First-principles data

Q: What does r2SCAN meta-GGA give for ZnS (space group P6<sub>3</sub>mc)?
A: The calculated E<sub>g</sub> (direct) is 2.712 eV.
As measured, ZnS (F-43m) has a band gap of 3.7 eV (295 K, optical transmission).